Simulation summary

Compound	Space group	System	Theory	Mean atomic volume [Å³/atom]	expt.
Ti₂PdAu	Pmm2, #25	-0.75% axial strain in the [001] direction	DFT (PBEsol)	15.6	-
BaFe₂PbO₆	P4/mmm, #123	(001) plane strained biaxially by -1.6%	DFT (PBEsol)	11.3	-
Mo₂TeS₃	Cm, #8	+2% axial strain in the [001] direction	CHGNet 0.3.0+D3(BJ) (machine-learned potential)	18.7	-
CsCl-type RuSi	Pm-3m	-	DFT (PBE)	12.6	-
TiVGe₂Si₂	F222, #22	-	r2SCAN meta-GGA	14.1	-
WZ InP	-	-0.8% axial strain in the [11̄00] direction	GFN1-xTB (tight binding)	26.6	unstrained InP (F-43m): volume 25.03 Å³/atom (diffraction)
Pt₃Pd₂Ni₃Si₄	Pm, #6	-	MACE-MPA-0 (machine-learned potential)	13.4	-
CuInO2	P4mm	-	DFT (PBE)	13.4	CuInO2 (R-3m): volume 13.60 Å³/atom (diffraction)
MnFe₂Ni₉	Cmmm, #65	(100) plane strained biaxially by -1.5%	MEAM (force field)	11.1	-
Pb₄Cd₂Se₄TeS	Amm2, #38	-	MACE-MPA-0 (machine-learned potential)	28.8	-
Au₂SiP₂	Cmcm, #63	under 4.5 GPa	DFT (PBE)	19.1	-
MgZnO₂	R3̄m, #166	(0001) plane strained biaxially by +1.5%	rigid-ion Morse (force field)	9.5	-
InN	P6̄m2, #187	-	PET-OMat-S (machine-learned potential)	13.6	InN (P63mc): volume 15.39 Å³/atom (diffraction)
diamond cubic Sn	-	-	DFT (PBE)	36.8	volume 34.19 Å³/atom (diffraction)
HgBa2Ca2Fe3O8	P4/mmm	-	DFT (PBEsol)	14.3	-
TaPtSi4	Amm2	-	DFT (PBEsol)	14.4	-
simple cubic Bi	Pm3̄m, #221	under 3 GPa	PBE+SOC	33.8	Bi (R-3m) at ambient pressure: volume 35.38 Å³/atom (diffraction)
CuS	P4₂/mmc, #131	+0.8% axial strain in the [100] direction	MACE-MPA-0 (machine-learned potential)	18.1	unstrained CuS (P63/mmc): volume 16.96 Å³/atom (295 K, diffraction)
MnFeCo₆	P4/mmm, #123	-	SevenNet-l3i5 (machine-learned potential)	10.7	-
WMoS₂Te₂	P3m1, #156	-	optB88-vdW	22.3	-
C15 MgZn2	Fd-3m	-	r2SCAN meta-GGA	16.0	MgZn2 (P63/mmc): volume 16.23 Å³/atom (diffraction)
hcp Cu	P63/mmc	+0.8% biaxial strain in the (0001) plane	DFT (PBEsol)	11.5	unstrained Cu (Fm-3m): volume 11.81 Å³/atom (diffraction)
TiW₂NbSi₄	Pmm2, #25	-1% axial strain in the [010] direction	DFT (PBEsol)	14.7	-
PrCuAl₃	I4mm, #107	-	DFT (PBEsol)	18.6	-
ScNbIr6B	F-43m	-	DFT (PBE)	14.4	-
beta-SnSe	Cmcm, #63	-	rev-vdW-DF2	26.8	SnSe (Fm-3m): volume 27.27 Å³/atom (diffraction)
Cd3ZnSe4	Pc	-	Stillinger-Weber (force field)	26.4	-
Cs₂MgH₂F₂	I4/mmm, #139	+3% axial strain in the [001] direction	DFT (PBEsol)	18.9	-
ilmenite-type MgTiO₃	-	-	rigid-ion Morse (force field)	10.6	volume 10.26 Å³/atom (diffraction)
Ge2Si	Imm2	-	PET-OMAD-S (machine-learned potential)	21.7	-
MnZnO2	P3m1	-3% biaxial strain in the (0001) plane	rigid-ion Morse (force field)	12.4	-
ZrPt₇Si₈	Pm, #6	-	r2SCAN meta-GGA	15.6	-